{"formula": "hexagonal Co2Ge", "sg": "P63/mmc", "case": "at 6 GPa", "xc": "PBE", "V/N [Å^3/atom]": 11}
{"formula": "Ir2RuSi6", "sg": "P-3m1", "xc": "r2SCAN", "V/N [Å^3/atom]": 15}
{"formula": "CHfNNb", "sg": "P4/mmm", "xc": "PBE", "V/N [Å^3/atom]": 12}
{"formula": "ordered Hf0.25Zr0.5Ti0.25O2", "sg": "Pm", "case": "-0.5% uniaxial strain along [001]", "xc": "LDA", "V/N [Å^3/atom]": 19}
{"formula": "Cd3ZnSe4", "sg": "P21", "case": "+0.5% uniaxial strain along [001]", "xc": "Stillinger-Weber (force field)", "V/N [Å^3/atom]": 26}
{"formula": "ordered In0.5Al0.125Ga0.375P0.75As0.25", "sg": "Pm", "case": "-0.8% biaxial strain in the (001) plane", "xc": "PBE", "V/N [Å^3/atom]": 24}
{"formula": "orthorhombic nickel monosilicide", "sg": "Pnma", "xc": "r2SCAN", "V/N [Å^3/atom]": 12, "lab value": "volume = 12.10 Å³/atom (diffraction)"}
{"formula": "ordered Ge0.7Si0.3", "sg": "R3m", "case": "+1% biaxial strain in the (11-20) plane", "xc": "Tersoff (force field)", "V/N [Å^3/atom]": 22}
{"formula": "AgLa5Pb3", "sg": "P6_3/mcm", "case": "+1.6% biaxial strain in the (10-10) plane", "xc": "PBE", "V/N [Å^3/atom]": 33}
{"formula": "F6Pb2Zn", "sg": "I4/mmm", "xc": "optB88-vdW", "V/N [Å^3/atom]": 14}
{"formula": "Sr4PdO6", "sg": "R-3c", "xc": "MACE-MPA-0 (machine-learned potential)", "V/N [Å^3/atom]": 15}
{"formula": "GeSb2Se2Te2", "sg": "R3m", "xc": "PBE+rVV10L", "V/N [Å^3/atom]": 29}